Computed values

Formula; Symmetry; System; Theory; Remark; Result; experiment
BSb; P63mc; -; GGA-PBEsol; -; calculated minimum direct energy gap 1.350 eV; -
nickel thallium aluminum nitride (Ni6TlAlN2); P4/mmm; -; GGA-PBEsol; -; V/N 10.9 Å³/atom; -
manganese palladium indium antimonide (Mn5Pd10In4Sb); R-3m; -; GGA-PBE; -; net spin moment 1.06 Bohr magnetons per atom; -
tungsten molybdenum sulfide (WMoS4); Cm; biaxially strained by -2.4% in the (100) plane; r2SCAN+D3(BJ); -; V/N 17.3 Å³/atom; -
lanthanum scandium aluminum oxide (La2ScAlO6); R-3; -0.5% [1-100] uniaxial strain; PET-OMat-S (machine-learned potential); -; "strain energy -1.259 meV per atom; uniaxial normal stress (compression negative) 0.361 GPa"; -
InGaN2; P63mc; at 8 GPa; GGA-PBEsol; -; relative volume change -4.639 %; -
indium aluminum gallium sulfide (In6AlGaS8); Amm2; -; MACE-MPA-0 (machine-learned potential); -; V/N 26.9 Å³/atom; -
silver indium selenide (AgInSe2); R-3m; +2.4% [1-100] uniaxial strain; optB88-vdW; -; V/N 23.7 Å³/atom; unstrained AgInSe2 (I-42d): volume 27.00 Å³/atom (diffraction)
calcium nickel chromium oxide (CaNiCr3O8); R-3m; -; PBE+U; -; net spin moment 0.61 Bohr magnetons per atom; -
lanthanum bismuth iron oxide (LaBiFe2O6); R3; biaxially strained by +0.8% in the (0001) plane; HSE; -; net spin moment 1.00 Bohr magnetons per atom; -
strontium cobalt rhodium oxide (SrCo3Rh4O12); Im-3; -; PBE+U; -; V/N 10.5 Å³/atom; -
cubic Laves phase CaRh2; -; 10 GPa; WC; -; mean density of states in a window of roughly ±0.2 eV centred on E_F 0.997 states/eV per atom; -
Cd5S4Se; I4/mmm; -; GGA-PBEsol; doubtful; mean density of states in a window of roughly ±0.2 eV centred on E_F 0.079 states/eV per atom; -
ScAlP2; P3m1; -; r²SCAN; -; CBM effective mass 0.91 m₀; -
O8Si3Zr; P3m1; -; GGA-PBEsol; -; CBM effective mass 0.70 m₀; -
InSe; I4/mcm; -; GGA-PBEsol; -; V/N 26.2 Å³/atom; -